DFT results

[DFT-r2SCAN] PdPtGe(011) surface [Pnma, #62]: work function = 4.8 eV
[DFT-HSE06] WS₃Cl [P1̄, #2]: calculated band gap = 1.5 eV
[DFT-r2SCAN] Nd₃YTi₄O₁₄(101̄7) surface [R3̄m, #166]: surface energy = 1.2 J/m²
[PBEsol] MoS2: monolayer MoS2 with 2 C and 1 O added, and 2 S removed, structure 44f22a: energy from the start = -0.68 eV
[DFT-r2SCAN] Rb₃K₅Nb₈N₁₆ [Pc, #7]: calculated least direct gap = 2.48 eV
[DFT-HSE06] La₂GeI₂ [P3m1, #156]: calculated least direct gap = 0.82 eV
[DFT-HSE06] copper aluminium ditelluride [P4̄m2, #115]: calculated least direct gap = 1.68 eV [expt.: CuAlTe2 (I-42d): band gap = 2.18 eV (single crystal, 80 K, absorption edge from transmission and reflection)]
[DFT-r2SCAN] dirhodium trioxide [Pbcn, #60]: density = 8.31 g/cm³, energy above competing phases = -33 meV/atom, cohesive energy = 4.77 eV/atom [expt.: density = 8.36 g/cm³ (II, orthorhombic Pbna, 298 K, X-ray density)]
[DFT-PBE] Y₃ThN₄(011̄8) surface [R3̄m, #166]: work function = 1.8 eV
[ΔSCF with r²SCAN] strained hBN:C [ε = (+1.8, +0.2)%, C_B at (0,0), (0,1), (1,1), (1,2) and C_N at (0,0), (0,1), (1,1), (1,2)]: triplet above the ground state = 1.51 eV
[r²SCAN+rVV10] YSbS [I4/mmm, #139]: density = 5.68 g/cm³, energy above competing phases = 39 meV/atom, cohesive energy = 5.03 eV/atom, states at Fermi level = 0.08 per eV per atom
[DFT-r2SCAN] Hf₂Pd(103) surface [I4/mmm, #139]: work function = 4.0 eV
[DFT-PBE] Sr₄Cu₁₃(0001) surface [R3̄m, #166]: surface energy = 0.1 J/m²
[DFT-r2SCAN] zirconium(IV) silicate [I4₁/amd, #141]: density = 4.63 g/cm³, energy above competing phases = -40 meV/atom, cohesive energy = 7.04 eV/atom [expt.: density = 4.669 g/cm³ (zircon, X-ray density)]
[DFT-r2SCAN] Th₃Si₂(110) surface [P4/mbm, #127]: work function = 3.0 eV
[DFT-HSE06] B₂AsP [R3m, #160]: calculated band gap = 1.8 eV
[DFT-r2SCAN] Na₄CaMoO₆ [Fddd, #70]: net magnetic moment = 0.0 μB per atom
[DFT-r2SCAN] DyNiGe2 [Cmcm] (remark: 4f moments left out): net magnetic moment = 0.0 μB per atom
[DFT-r2SCAN] V₁₀Au₂Al₆C₅(0001) surface [R3̄m, #166]: surface energy = 0.8 J/m²
[DFT-r2SCAN] anti-K2NiF4-type Ca₄P₂O: formation energy = -1.9 eV per atom
[DFT-HSE06] BiMg₂VO₆ [Cmcm, #63]: calculated band gap = 4.7 eV
[DFT-r2SCAN] rock salt scandium monophosphide [Fm3̄m, #225]: density = 3.35 g/cm³, energy above competing phases = -267 meV/atom, cohesive energy = 5.40 eV/atom, states at Fermi level = 0.10 per eV per atom [expt.: density = 3.364 g/cm³ (X-ray), cohesive energy = 1062 kJ/mol (heats of formation)]
[PBE hop and exchange barriers with kinetic Monte Carlo] Ag grown at 100 ML/s on Ag(100) held at 412 K: atoms swapped into the seed = 0.0 %
[DFT-r2SCAN] La₂GaAlO₆ [R3̄, #148]: calculated least direct gap = 4.81 eV